First-principles data

[revPBE] chalcopyrite ZnGeP2 (space group I-42d, #122): volume per atom = 21.0 Å3/atom [experiment: volume 20.05 Å³/atom (diffraction)]
[rVV10] Ge1 O3 Ti1 (space group R-3, #148): volume per atom = 14.2 Å3/atom
[PBE] C1 Ge1 Si2 (space group P3m1, #156): volume per atom = 15.6 Å3/atom
[revPBE] Cl4 K2 Pd1 (space group P4/mmm, #123): volume per atom = 32.9 Å3/atom [experiment: volume 28.77 Å³/atom (diffraction)]
[PBE] tetragonal WO3 (space group P4/nmm, #129): volume per atom = 14.3 Å3/atom [experiment: volume 13.83 Å³/atom (diffraction)]
[MACE-MPA-0 (machine-learned potential)] SnGeSi (space group Imm2): volume per atom = 25.6 Å3/atom
[PBEsol] Ca2 O4 Pb1 (space group Pbam, #55): volume per atom = 13.7 Å3/atom [experiment: volume 13.73 Å³/atom (diffraction)]
[LDA] Co1 Hg1 O4 Pd2 (space group C2/m, #12): volume per atom = 12.3 Å3/atom
[r2SCAN+rVV10] Cd2 Mg2 S1 Se5 Zn2 (space group P3m1, #156): volume per atom = 25.0 Å3/atom
[GFN1-xTB (tight binding)] C1 Si22 Sn1 (space group P1, #1): volume per atom = 21.1 Å3/atom
[PBE] Zn8Se2Te5S (space group Pm): volume per atom = 26.6 Å3/atom
[PET-OMat-S (machine-learned potential)] B3 BeSe: volume per atom = 17.4 Å3/atom